Q: What does PBEsol give for MgGeN2 [R3m] (remark: without LO-TO splitting)?
A: The highest Γ-point phonon frequency is 825 cm-1.

Task: estimate the PBEsol result for TaGe [P6_3/mmc, no. 194] (remark: doubtful).
Answer: avg. Fermi velocity vF 3.752 10⁵ m/s

Q: What does PET-OMAD-S (machine-learned potential) give for Ga2BP3 [P3m1, no. 156] (remark: without LO-TO splitting)?
A: The highest Γ-point phonon frequency is 710 cm-1.

When KMgF3 (Pm-3m) is measured, the volume is 12.67 Å³/atom (diffraction).
Q: What does PBEsol give for perovskite potassium magnesium fluoride?
A: The mean atomic volume is 12.7 Å³/atom.